With r2SCAN+D3(BJ), we obtain for LiNaGe2 [Imm2] a N(E) within ~0.2 eV of EF of 0.113 states/eV per atom.
With DFT (PBE), we obtain for NbV [Cmmm] (+1.2% biaxial strain in the (010) plane) a N(E) within ~0.2 eV of EF of 1.710 states/eV per atom, a Fermi velocity averaged over the Fermi surface of 3.833 10⁵ m/s, an elastic strain energy of 3.165 meV atom⁻¹ and an average in-plane normal stress (+ tensile, − compressive) of 2.277 GPa.
Calculations on VReS2Te2 [P-6m2] with DFT-LDA yield a N(E) within ~0.2 eV of EF of 0.536 states/eV per atom.
With DFT (PBE), we obtain for TiGeSi [F222] a N(E) within ~0.2 eV of EF of 0.365 states/eV per atom.
With r2SCAN meta-GGA, we obtain for SnNiCu2 [F-43m] (under an applied pressure of 10 GPa) a N(E) within ~0.2 eV of EF of 0.333 states/eV per atom and a Fermi velocity averaged over the Fermi surface of 9.487 10⁵ m/s.
Calculations on Fe3Pt3CoMn [P-4m2] with DFT (PBE) yield a N(E) within ~0.2 eV of EF of 0.701 states/eV per atom, a spin polarisation near the Fermi level of -33.65 % and a largest on-site spin moment of 3.530 Bohr magnetons.
Measurements on AlFe2B2 (Cmmm) find an ordered moment of 1.19 μB (powder, for Fe, 2 K, saturation magnetization per Fe atom). With AM05, we obtain for AlFe2B2 [Cmmm] a N(E) within ~0.2 eV of EF of 0.550 states/eV per atom, a spin polarisation near the Fermi level of -11.57 % and a largest on-site spin moment of 1.189 Bohr magnetons.
With r2SCAN meta-GGA, we obtain for Fe2Ni [I4/mmm] a N(E) within ~0.2 eV of EF of 0.699 states/eV per atom, a Fermi velocity averaged over the Fermi surface of 4.216 10⁵ m/s, a spin polarisation near the Fermi level of -59.16 % and a largest on-site spin moment of 2.845 Bohr magnetons.